First-principles data

DFT-PBEsol predicts that Mg₃ZnGe₂Si₂N₈ [P1, no. 1] has a cell volume per atom of 11.1 Å³/atom.
DFT (r2SCAN) predicts that InAl₃O₆ [R3, no. 146] has a cell volume per atom of 9.4 Å³/atom.
PET-OMat-S (machine-learned potential) predicts that tetragonal silver indium diselenide has a cell volume per atom of 29.0 Å³/atom. Experimentally, it has a volume of 27.27 Å³/atom (diffraction).
MACE-MPA-0+D3(BJ) (machine-learned potential) gives YScTa₂O₈ [P2, no. 3] a cell volume per atom of 12.3 Å³/atom.